Computed values

* In2CrF5 in C2/m: r2SCAN+U+rVV10 volume per atom 16.6 Å³/atom
* orthorhombic Zr3PtC in No. 74: r²SCAN volume per atom 18.0 Å³/atom
* orthorhombic Mg2MnPd5 in No. 55: r²SCAN volume per atom 15.2 Å³/atom
* triclinic RbAg2HfBr8 in No. 2: r2SCAN+rVV10 volume per atom 31.0 Å³/atom
* orthorhombic ScZrAu in No. 63: r²SCAN volume per atom 20.9 Å³/atom
* C3H3F3NNaO3S in Pnma: r2SCAN+rVV10 volume per atom 11.9 Å³/atom [observed: volume 12.63 Å³/atom (173 K, diffraction)]
* monoclinic La8Ga2Ti2O19 in No. 6: r²SCAN volume per atom 15.9 Å³/atom
* rhombohedral LaPt4Al3 in No. 166: r²SCAN volume per atom 17.7 Å³/atom